Computed values

In6AlAs6P [R3m], -3% biaxial strain in the (0001) plane / HSE06 hybrid DFT / mean atomic volume: 26 A^3/atom
VNbO4 [#11] / PET-OMat-S (machine-learned potential) / mean atomic volume: 19 A^3/atom
La2Rh2PdSi3 [#38] / PET-MAD-S 1.6 (machine-learned potential) / mean atomic volume: 19 A^3/atom
Zr3NiGe2Si2 [#25], at 20 GPa / BEEF-vdW / mean atomic volume: 15 A^3/atom
Y4Co4Ga [#12] / DFT-LDA / mean atomic volume: 18 A^3/atom
ZnCd3S4 [#215] / DFT (PBEsol) / mean atomic volume: 23 A^3/atom
Sr2Ga2Bi [#65] / r2SCAN meta-GGA / mean atomic volume: 29 A^3/atom
Nb [#66] / DFT-LDA / mean atomic volume: 17 A^3/atom [experimental value: Nb (Im-3m): volume = 17.98 Å³/atom (diffraction)]
Mg4Nb2O9 [#143] / HSE06 hybrid DFT / mean atomic volume: 11 A^3/atom [experimental value: Mg4Nb2O9 (P-3c1): volume = 10.79 Å³/atom (diffraction)]
CoRhCl6 [#148], at 6 GPa / DFT (PBEsol) (remark: doubtful) / mean atomic volume: 17 A^3/atom
CaO2 [#33] / DFT (PBEsol) / mean atomic volume: 12 A^3/atom
CoNiSi4 [#59], -1.5% biaxial strain in the (100) plane / WC / mean atomic volume: 13 A^3/atom
As4Te5 [#11], at 2 GPa / HSE06+D3 / mean atomic volume: 30 A^3/atom
C2N2O6S2 [#15], at 1.5 GPa / r²SCAN+D3(BJ)-ATM / mean atomic volume: 12 A^3/atom
In3Ga4N6As [#8] / PET-OMat-S (machine-learned potential) / mean atomic volume: 15 A^3/atom
GeH4 [#217] / DFT-LDA / mean atomic volume: 12 A^3/atom
InGaP2 [#65] / r2SCAN meta-GGA / mean atomic volume: 19 A^3/atom
Sr3CaSe4 [Pm-3m] / DFT-LDA / mean atomic volume: 28 A^3/atom
TaCo2Al5 [#139] / HISS+SOC / mean atomic volume: 13 A^3/atom
B2 PtAl [Pm-3m] / r2SCAN meta-GGA / mean atomic volume: 14 A^3/atom
1T-PtSe2 [#164] / rev-vdW-DF2 / mean atomic volume: 21 A^3/atom [experimental value: volume = 20.18 Å³/atom (diffraction)]
kotulskite (PdTe) [#194] / DFT-LDA / mean atomic volume: 20 A^3/atom [experimental value: volume = 21.17 Å³/atom (diffraction)]
Sr2HfPtO6 [#12], at 10 GPa / MACE-MPA-0 (machine-learned potential) / mean atomic volume: 13 A^3/atom
La2Y3LuO9 [#156], -2.4% uniaxial strain along [0001] / r2SCAN meta-GGA / mean atomic volume: 14 A^3/atom